Calculated properties

Compound  Symmetry  System  Method  Remark  Net moment [μB/atom]  experiment
Heusler Co2MnGa  Fm-3m  +0.8% uniaxial strain along [110]  HSE06  -  1.87  unstrained Co2MnGa (L21 full Heusler, Fm-3m): saturation moment per atom 1 μB (single crystal, SQUID magnetometry)
NbCo5  Cmmm, orthorhombic  -  r²SCAN+rVV10  -  1.08  -
FePd2Cu  P4/mmm, tetragonal  +1.5% [001] uniaxial strain, lateral dimensions fixed  PBEsol+SOC  -  0.88  -
FeCd2Ag  P4/mmm, tetragonal  +3% (001) biaxial strain  PBEsol+SOC  -  0.62  -
Ta2VFe2Co  C2/m  -  r²SCAN+SOC  doubtful  0.83  -
TiAlO3  R-3, rhombohedral  constrained to the TiRuO3 lattice  HSE06  -  0.20  -
Co2Al2PbSi  Imma  -  PBEsol+SOC  -  0.16  -
Mn3Pb  P63/mmc  -  HSE06  -  3.23  -
CaCoPtO6  P312  -  r2SCAN  -  0.33  -
Ba2CrSbO6  Fm-3m, cubic  +1.5% (111) biaxial strain  r²SCAN+SOC  -  0.30  -
YCo2SiSb  I4mm, tetragonal  -  WC  -  0.23  -
MnV3P2  I4mm, tetragonal  -  MS-B86bl  -  0.58  -
Zr2MnCo6Sn3  Immm  -  PBEsol  -  0.75  -
Ag2NiO2  R-3m, rhombohedral  -  rev-vdW-DF2  -  0.12  -
V4SnTe8  F-43m, cubic  -  PBEsol  -  0.32  -
Ti2CuAl3  R-3m  +2.25% biaxial strain in the (11-20) plane, other dimensions held  r²SCAN+D3(BJ)  -  0.31  -
HgCrF6  R-3, rhombohedral  -  PBEsol  -  0.25  -
MnPbAl2  I4/mmm, tetragonal  constrained to the MnGaAl2 lattice  HISS  -  0.91  -
Mn2RhB2  Cmmm  -  r²SCAN-L  -  1.23  -
TbSF  P4/nmm, tetragonal  -  PBEsol+SOC  -  1.98  -
corundum-type V2O3  -  -  PBEsol+SOC  -  0.48  -
CrIr3  Pm-3m, cubic  [111] axis strained uniaxially by +2%  r2SCAN  -  0.34  -
MnCo3Ga4  P4/mmm, tetragonal  -  r2SCAN  doubtful: the cells may be in different spin or electronic states, so their differences needn't come from the stated change  0.48  -
MnNbAl  P6_3/mmc, hexagonal  -  HSEsol  -  0.90  -